Computed values

At the optB88-vdW level, Ba3SrBi2 (Immm) shows a ΔHf of -0.86 eV per atom.
According to DFT-LDA, a 2D sheet of InSe has a ΔHf of -0.46 eV per atom.
According to GGA-PBE, LaGeSn (#119) has a ΔHf of -0.60 eV per atom.
According to PBE+D3, GaLiSe₂ (#164) has a ΔHf of -0.82 eV per atom.
At the DFT-LDA level, Ti2FeNiSn2 (P-4m2) (1 + 1 superlattice) (remark: doubtful: it includes the strain energy of another functional's geometry) shows a ΔHf of -0.35 eV per atom.
According to SevenNet-l3i5 (machine-learned potential), Hf₂SiGeO₈ (#65) (1 + 1 superlattice) has a ΔHf of -2.72 eV per atom.
According to GGA-PBEsol, Cu₃TeSe (#6) (2 + 2 superlattice) has a ΔHf of -0.07 eV per atom.
At the rSCAN level, MnP-type PdSi (Pnma) (remark: doubtful: it includes the strain energy of another functional's geometry) shows a ΔHf of -0.49 eV per atom. Experiment gives it a formation enthalpy of -57.7 kJ/mol, or -0.299 eV/atom (298 K).
According to MACE-MPA-0+D3(BJ) (machine-learned potential), Ruddlesden–Popper Nb₂SrLi₂O₇ (#139) has a ΔHf of -2.81 eV per atom.
According to PBE+D3(BJ), WNbSeSTe₂ (#156) (1 + 1 superlattice) has a ΔHf of -0.54 eV per atom.
At the GGA-PBE level, HfSiO₄ (#109) (remark: doubtful: it includes the strain energy of another functional's geometry) shows a ΔHf of -2.96 eV per atom. Measurements on HfSiO4 (I41/amd) find a formation enthalpy of -2050 kJ/mol, or -3.542 eV/atom (powder, 298 K, drop solution calorimetry).
At the r2SCAN meta-GGA level, Co₂CrTiSb₂ (#160) (remark: doubtful: it includes the strain energy of another functional's geometry) shows a ΔHf of -0.31 eV per atom.
According to SevenNet-l3i5+D3(BJ) (machine-learned potential), a sheet of SnS2 has a ΔHf of -0.46 eV per atom.
According to SevenNet-0+D3(BJ) (machine-learned potential), a 2D sheet of PtSe₂ has a ΔHf of -0.24 eV per atom.
According to GGA-PBEsol, double perovskite Ba2MnWO6 (Fm-3m) has a ΔHf of -2.53 eV per atom.
According to PET-OMAD-S (machine-learned potential), Re₃Mo (#187) has a ΔHf of 0.10 eV per atom.